DFT results

We ran r2SCAN on Hg$_{4}$CdSe$_{2}$Te$_{3}$ (Imm2, orthorhombic) (-1% biaxial strain parallel to (010)) and found that its calculated band gap is 0.00 eV.

When IrAl$_{5}$ (Pmmm, orthorhombic) is calculated with HISS, the calculated band gap is 0.00 eV.

When Al$_{2}$NP (Pmn2$_{1}$, orthorhombic) is calculated with GW (G₀W₀@r2SCAN), the calculated band gap is 1.50 eV.

We ran PBEsol0 on Zn$_{3}$S$_{2}$Te (P3m1, trigonal) and found that its calculated band gap is 1.83 eV.

We ran HSE06 on Al$_{4}$Pt$_{2}$GaGe (P$\bar{6}$m2, hexagonal) and found that its calculated band gap is 0.00 eV.

When Ca$_{2}$SnTe$_{3}$ (P$\bar{3}$m1, trigonal) is calculated with r2SCAN, the calculated band gap is 1.61 eV.

We ran HSE06 on LuInOS (Cmme, orthorhombic) and found that its calculated band gap is 0.00 eV.

We ran HSE06 on Ag$_{2}$Pd$_{2}$Ni (P2/m, monoclinic) and found that its calculated band gap is 0.00 eV.

When strontium hexafluorosilicate (R$\bar{3}$, rhombohedral) is calculated with B3LYP, the calculated band gap is 9.48 eV.

We ran HISS+SOC on Hf$_{3}$Ru$_{2}$Ni (P4/mmm, tetragonal) and found that its calculated band gap is 0.00 eV.

When Cd2Hg2ZnSe5 (Imm2) is calculated with HSE06, the calculated band gap is 0.77 eV.

We ran HSE06 on KAgF2 (P63/mmc) (-3% biaxial strain in the (11-20) plane) and found that its calculated band gap is 3.57 eV.

When V$_{3}$Mo$_{5}$ (P4/mmm, tetragonal) (16 GPa) is calculated with HSE12s+SOC, the calculated band gap is 0.00 eV.

When BSi$_{2}$P (I$\bar{4}$2d, tetragonal) (under uniaxial strain of -1.2% in the [100] direction) is calculated with r2SCAN50, the calculated band gap is 2.84 eV.

When GaAlB3N5 (R3m) (at 10 GPa) is calculated with HSE06, the calculated band gap is 3.56 eV.

We ran TASK on lanthanum vanadate (I4$_{1}$/a, tetragonal) and found that its calculated band gap is 3.89 eV. Experimentally, LaVO4 (monoclinic monazite, P21/c) has a band gap of 3.4 eV (powder, 300 K, diffuse reflectance).

We ran DD-r2SCANH on SnSi$_{3}$O$_{8}$ (C2/m, monoclinic) and found that its calculated band gap is 6.94 eV.

When AgB (R$\bar{3}$m, rhombohedral) is calculated with WC, the calculated band gap is 0.00 eV.

When ZnAl$_{2}$SnN$_{4}$ (Pm, monoclinic) is calculated with QSGW, the calculated band gap is 3.08 eV.

We ran MN15-L on Hf2Ge (I4/mcm) and found that its calculated band gap is 0.00 eV. In experiments on it, the band gap is 0 eV (metallic, no gap).

When BaZnAg$_{2}$Ga (I4mm, tetragonal) is calculated with AM05, the calculated band gap is 0.00 eV.

We ran PBEsol on Cu3AsS2Se2 (C2) and found that its calculated band gap is 0.00 eV.

When SrPdAuSi$_{2}$ (I$\bar{4}$m2, tetragonal) (under uniaxial strain of +2.4% in the [110] direction) is calculated with HSE06, the calculated band gap is 0.00 eV.

When Hg2Zn3S3Se2 (R3m) is calculated with r2SCAN+D3(BJ), the calculated band gap is 0.44 eV.

When CsCaCl3 (P4/mbm) is calculated with PBEsol, the calculated band gap is 5.39 eV.

When Ca2PdNiZn (Imm2) (at 20 GPa) is calculated with HSE12, the calculated band gap is 0.00 eV.

We ran PBE0-1/3+SOC on BiTeF (P63mc) (+2% biaxial strain in the (0001) plane) and found that its calculated band gap is 1.97 eV.

We ran HSE06 on silver indium telluride (R3m, rhombohedral) and found that its calculated band gap is 0.00 eV. As measured, AgInTe2 (chalcopyrite, I-42d) has a band gap of 0.96 eV.

When AsRhF$_{6}$ (R$\bar{3}$, rhombohedral) is calculated with HSE06, the calculated band gap is 3.27 eV.

We ran LDA on La3InC (Pm-3m) and found that its calculated band gap is 0.00 eV.

When RbSr$_{2}$TaO$_{5}$ (Immm, orthorhombic) is calculated with evGW0@r2SCAN, the calculated band gap is 5.51 eV.

When Sr2ScAlO6 (No. 225) (lattice fixed to that of Sr2TiAlO6) is calculated with rSCAN, the calculated band gap is 0.00 eV.